Simulation summary

compound & space group & system & theory & remark & mean atomic volume [Å^3/atom] & expt. \\
\hline
BaAu2P4 & Fddd & -1% (010) biaxial strain & HISS & - & 23 & unstrained BaAu2P4 (Fddd): volume 22.54 Å³/atom (293 K, diffraction) \\
β-Ga2O3 & - & -1.5% (010) biaxial strain & PBEsol & - & 10 & unstrained Ga2O3 (C2/m): volume 10.44 Å³/atom (273 K, diffraction) \\
WAlO4 & C2/m & +1% biaxial strain in the (010) plane & PBEsol & - & 10 & unstrained WAlO4 (C2/m): volume 9.78 Å³/atom (diffraction) \\
OsOBr2 & Immm & - & vdW-DF3-opt2 & - & 21 & - \\
MgMnC2O6 & R-3 & - & HSE06 & - & 10 & - \\
MnGaAl & P42/mmc & - & HSE12s & doubtful & 19 & - \\
hexagonal Pd2Ge & P-62m & - & PET-OMat-S (machine-learned potential) & - & 15 & - \\
ordered Zr0.5Ti1.5N & Imma & pressurized to 8 GPa & AM05 & - & 13 & - \\
Ba3Mg2Zn & P4/mmm & - & r²SCAN & - & 39 & - \\
Sr3Ca2ZnN3Cl3 & Cm & - & PET-MAD-S 1.6+D3(BJ) (machine-learned potential) & - & 20 & - \\
BaHgZn2Ga & Imm2 & at 2 GPa & PBEsol & - & 22 & - \\
Ta3Nb3CN2 & P3m1 & - & PBEsol & - & 13 & - \\
Zr2PdSi2 & Immm & - & r2SCAN+rVV10 & - & 17 & - \\
NiAs-type NbS & P63/mmc & - & PBEsol & - & 15 & volume 15.42 Å³/atom (diffraction) \\
ScAl3 & R-3m & - & LDA & - & 16 & - \\
RuPt3 & Cmmm & - & PBEsol & - & 15 & - \\